Simulation summary

triclinic Br2CuFeI2 [P1, no. 1], +2% (010) biaxial strain by HSE06 -> total magnetic moment per atom 0.00 μ_B/atom
Sn2CoN2 [I4/mmm] by PBEsol+SOC (remark: doubtful) -> total magnetic moment per atom 0.32 μ_B/atom
tetragonal CFe2RuZn [P4/mmm, no. 123] by BLYP -> total magnetic moment per atom 0.81 μ_B/atom
orthorhombic FeIrNbNi [Pmmm, no. 47], 120-degree spiral spin configuration by LDA -> total magnetic moment per atom 0.00 μ_B/atom
Zr2MnS4 [Fd-3m], spins ferromagnetic by SCAN+rVV10 -> total magnetic moment per atom 0.58 μ_B/atom
trigonal CrCsH6MgRb [P3m1, no. 156], magnetic moments reversed on every other (0001) plane by HSEsol -> total magnetic moment per atom 0.00 μ_B/atom
tetragonal Cr2LuO8Y [I-4m2, no. 119], FM state by SCAN -> total magnetic moment per atom 0.17 μ_B/atom
MnB [Cmcm], +1.6% biaxial strain in the (010) plane, other dimensions held by vdW-DF2 -> total magnetic moment per atom 0.79 μ_B/atom; vs expt.: unstrained MnB (Cmcm): saturation moment per atom = 0.77 μB (10 K, vibrating-sample magnetometry)